Task: estimate the HSE06+D3(BJ) result for C6H2B2Cl2Se4 in P-1 (-3% biaxial strain in the (001) plane).
Answer: me* 1.15 mₑ

Task: estimate the GGA-PBEsol result for Be5Fe in F-43m (-3% uniaxial strain along [001]).
Answer: ΔE vs. the undeformed cell 5.808 meV/atom and uniaxial stress σ (positive in tension) -7.477 GPa

Task: estimate the GGA-PBEsol result for ScInC3N6 in Cm (on the lattice of YScC3N6).
Answer: median ħω of optical transitions 5.500 eV

Task: estimate the r²SCAN result for CaLuSi2 in Amm2.
Answer: transverse acoustic velocity vT in polycrystalline form 3.299 km/s and elastic-constant Debye temperature TD 390.0 K

Q: What does MS2 give for Cr5Ir in P4/mmm (remark: doubtful: it includes the strain energy of another functional's geometry)?
A: The ΔEf is 0.30 eV atom⁻¹.

Q: What does MACE-MPA-0 (machine-learned potential) give for La3Fe2Ge4 in C2/m?
A: The atomic volume is 21.7 Å³ per atom.

Task: estimate the GGA-PBEsol result for Ba2IrCoCd4 in Amm2.
Answer: average DOS within approximately ±0.2 eV of the Fermi level 0.785 states/eV per atom, spin polarization near the Fermi level -29.30 % and largest single-site spin moment (m_max) 0.970 μB

Task: estimate the GGA-PBEsol result for Hg3STe2 in C2 (C2 order with 48% unlike pairs) (remark: doubtful: a label or description may not fit the structure that was computed).
Answer: energy relative to the C2 ordering with 38% unlike pairs 9.167 meV/atom

Task: estimate the GGA-PBEsol result for CoCuAl2 in I4/mmm (+2% uniaxial strain along [110]).
Answer: average DOS within approximately ±0.2 eV of the Fermi level 0.482 states/eV per atom, ΔE vs. the undeformed cell 1.694 meV/atom and uniaxial stress σ (positive in tension) 2.072 GPa

Task: estimate the optB88-vdW result for Ti2Fe3Al in P4/mmm.
Answer: average DOS within approximately ±0.2 eV of the Fermi level 0.885 states/eV per atom

Task: estimate the PET-OMat-S (machine-learned potential) result for FeIr8 in I4/mmm.
Answer: atomic volume 14.1 Å³ per atom

In experiments on unstrained Ba2ReNiO6 (six-layer hexagonal, P3m1), the ordered moment is 1.6 μB (for Ni, along c, neutron powder diffraction).
Q: What does HSE give for Ba2ReNiO6 in Fm-3m (on the lattice of Ba2UNiO6)?
A: The average DOS within approximately ±0.2 eV of the Fermi level is 0.399 states/eV per atom, the spin polarization near the Fermi level is 100 % and the largest single-site spin moment (m_max) is 1.789 μB.

Experimentally, KTaO3 (Pm-3m) at ambient pressure has a volume of 12.69 Å³/atom (298 K, diffraction).
Q: What does GGA-PBEsol give for potassium tantalate in Pnma (at 3 GPa)?
A: The atomic volume is 14.4 Å³ per atom.

Task: estimate the HSE result for Cu2CdSnS2Se2 in P1 (P1 order with 50% unlike pairs).
Answer: calculated band gap 0.66 eV

Q: What does GGA-PBEsol give for K3AsP2 in C2/c?
A: The ΔEf is -0.28 eV atom⁻¹.

As measured, La2NiO4 (Cmce) at ambient pressure has a volume of 13.46 Å³/atom (diffraction).
Q: What does r²SCAN give for low-temperature orthorhombic La2NiO4 (at 10 GPa) (remark: doubtful)?
A: The atomic volume is 12.7 Å³ per atom.

Task: estimate the GGA-PBEsol result for Ga2GeTe in Fdd2 (I-4 order).
Answer: atomic volume 26.5 Å³ per atom

Task: estimate the GGA-PBEsol result for Ru2PdNiSiGe3 in P1 (P1 order with 50% unlike pairs).
Answer: ΔEf -0.42 eV atom⁻¹

Task: estimate the HSE result for KScBi2O6 in R3.
Answer: calculated minimum vertical band gap 1.615 eV

Q: What does GGA-PBEsol give for FeRhPtNi in Pmmm?
A: The average DOS within approximately ±0.2 eV of the Fermi level is 0.819 states/eV per atom, the mean carrier speed at the Fermi energy is 3.348 10⁵ m/s, the spin polarization near the Fermi level is 9.33 % and the largest single-site spin moment (m_max) is 2.989 μB.

Task: estimate the PBEsol+D3(BJ) result for Na4CdAs2 in R-3m.
Answer: calculated band gap 0.37 eV

Q: What does LDA give for TiSn3S8 in P3m1?
A: The harmonic average of the effective mass of holes over crystal directions is 1.318 mₑ.

Task: estimate the TASK result for SrMoS4 in I41/amd (+4.5% biaxial strain in the (001) plane).
Answer: me* 0.81 mₑ

Task: estimate the WC result for Mg4NiO5 in C2/m (spins parallel).
Answer: calculated band gap 1.54 eV

Q: What does GGA-PBEsol give for CoPtCu3Al3 in P4mm (on the lattice of CoPtNi3Al3)?
A: The transverse acoustic velocity vT in polycrystalline form is 2.737 km/s and the elastic-constant Debye temperature TD is 402.4 K.

Q: What does r²SCAN give for TaNi2 in Fd-3m?
A: The average DOS within approximately ±0.2 eV of the Fermi level is 1.387 states/eV per atom, the polycrystalline shear modulus in the Voigt-Reuss-Hill approximation is 107.3 GPa, the Young's modulus E in the Hill approximation is 281.2 GPa, the C11 is 356.9 GPa, the C12 is 191.0 GPa and the C44 is 127.5 GPa.

Q: What does GGA-PBEsol give for In3Te4 in C2/m?
A: The average distance from the In site to its first coordination shell is 2.976 angstrom.

Task: estimate the HSE result for copper molybdate in C2/c.
Answer: largest single-site spin moment (m_max) 0.741 μB

Q: What does GGA-PBEsol give for TaNb2Cr4Mo in Pmmm?
A: The calculated band gap is 0.00 eV.

Task: estimate the r²SCAN result for NaK3ZrSe2S2 in Cmm2.
Answer: atomic volume 52.6 Å³ per atom

Task: estimate the LDA result for CuBiSb in I4mm (on the lattice of CuInSb) (remark: doubtful).
Answer: mean carrier speed at the Fermi energy 9.237 10⁵ m/s

Q: What does MACE-MPA-0+D3(BJ) (machine-learned potential) give for SnZnO2 in P21/m?
A: The ΔEf is -1.38 eV atom⁻¹.